Calculated properties

[r²SCAN+rVV10] Be4 Po1 Te3 in #121, (102) face: valence band maximum below the vacuum level = 5.3 eV
[r²SCAN+rVV10] rhombohedral GeSe in #160: bulk elastic modulus = 39 GPa; vs expt.: GeSe (Pnma): bulk modulus = 37.9 GPa
[r2SCAN] La1 Mg1 O4 Y1 in #62: bulk elastic modulus = 109 GPa
[r²SCAN+U] Fe1 K1 O8 Si3 in #143: net spin moment = 0.0 Bohr magnetons per atom
[r2SCAN] C6 N22 Si6 Zr21 in #164, dilute Cu solute: solution enthalpy ΔH_sol of copper = 2.11 eV, solution energy of Cu referenced to its chemical potential at saturation = 2.31 eV, volume change per Cu solute atom = -1.5 Å³
[r2SCAN] As1 Lu1 O4 in #88: E_form = -2.6 eV atom⁻¹
[HSE06] MgBeTe2 in I-42d: calculated Eg^dir = 2.89 eV, calculated energy gap including spin-orbit interaction = 2.61 eV
[HSE06] Ba1 Cl4 Pd1 in #36: net spin moment = 0.0 Bohr magnetons per atom
[r2SCAN] Cu6 O8 Pt1 in #71: net spin moment = 0.1 Bohr magnetons per atom
[r2SCAN] Ca4 Hf1 O6 in #167: mass density = 4.82 g/cm³, E_compound − E_competing phases = 130 meV atom⁻¹, atomisation energy per atom = 6.17 eV atom⁻¹
[r2SCAN] Mo1 Ta1 W2 in #71, (112) face: surface energy γ = 3.3 J/m²
[r2SCAN] N3 Ti2 V1 in #194, (10-10) face: electron work function = 3.1 eV
[r²SCAN+rVV10] K2 Rb1 Sc9 Te12 in #162: shear elastic modulus = 26 GPa, E = 65 GPa
[r2SCAN] Au1 Li60 Nb11 O60 in #10: mass density = 3.38 g/cm³, E_compound − E_competing phases = 16 meV atom⁻¹, atomisation energy per atom = 4.93 eV atom⁻¹
[r2SCAN] Ca1 Sb2 Zr1 in #166: atomic volume = 28 A^3/atom
[r2SCAN] C3 Hf2 W1 in #194, (10-11) face: surface energy γ = 3.0 J/m²